{"formula": "Nb₂TaCN₂", "sg": "No. 156", "xc": "MACE-MPA-0 (machine-learned potential)", "volume per atom [Å³/atom]": 11.2}
{"formula": "rock-salt ZrN", "sg": "Fm-3m", "case": "+2% biaxial strain in the (001) plane", "xc": "r²SCAN", "volume per atom [Å³/atom]": 12.5, "experiment": "unstrained ZrN (Fm-3m): volume = 11.99 Å³/atom (diffraction)"}
{"formula": "ordered Cd₀.₅Zn₀.₅O", "sg": "No. 8", "xc": "GGA-PBE", "volume per atom [Å³/atom]": 14.4}
{"formula": "rock-salt TaC", "sg": "Fm-3m", "case": "+3% uniaxial strain along [001]", "xc": "revPBE", "volume per atom [Å³/atom]": 11.6, "experiment": "unstrained TaC (Fm-3m): volume = 11.04 Å³/atom (diffraction)"}
{"formula": "Cu₂FCl", "sg": "No. 123", "case": "at 4 GPa", "xc": "r²SCAN", "volume per atom [Å³/atom]": 13.2}
{"formula": "Fe₂PdNiB₂", "sg": "No. 42", "xc": "PET-OMat-S (machine-learned potential)", "volume per atom [Å³/atom]": 9.7}
{"formula": "CsLaP₂O₇", "sg": "No. 123", "xc": "GGA-PBE", "volume per atom [Å³/atom]": 12.8}
{"formula": "GaAl2InO6", "sg": "R3", "xc": "GGA-PBEsol", "volume per atom [Å³/atom]": 9.8}
{"formula": "SiO₂", "sg": "No. 198", "xc": "PET-OMat-S+D3(BJ) (machine-learned potential)", "volume per atom [Å³/atom]": 14.5, "experiment": "volume = 15.29 Å³/atom (diffraction)"}
{"formula": "Be", "sg": "No. 194", "xc": "GGA-PBE", "volume per atom [Å³/atom]": 7.9, "experiment": "volume = 8.11 Å³/atom (diffraction)"}
{"formula": "FeCoPt₂B₄", "sg": "No. 6", "xc": "LDA", "volume per atom [Å³/atom]": 9.1}
{"formula": "LaPt", "sg": "No. 63", "xc": "GGA-PBE", "volume per atom [Å³/atom]": 25.4}
{"formula": "Co15Al4", "sg": "P4/mmm", "xc": "SevenNet-l3i5 (machine-learned potential)", "volume per atom [Å³/atom]": 11.6}
{"formula": "ordered Hf₀.₅Zr₀.₅TaO₄", "sg": "No. 6", "case": "-3% strain applied along the [100] axis", "xc": "r²SCAN", "volume per atom [Å³/atom]": 10.9}
{"formula": "tetragonal K₂SnCl₆", "xc": "MACE-MPA-0 (machine-learned potential)", "volume per atom [Å³/atom]": 30.4, "experiment": "volume = 27.61 Å³/atom (diffraction)"}
{"formula": "Li₂HfO₃", "sg": "No. 12", "case": "(001)-plane biaxial strain: +3%", "xc": "PET-OMAD-S (machine-learned potential)", "volume per atom [Å³/atom]": 11.0}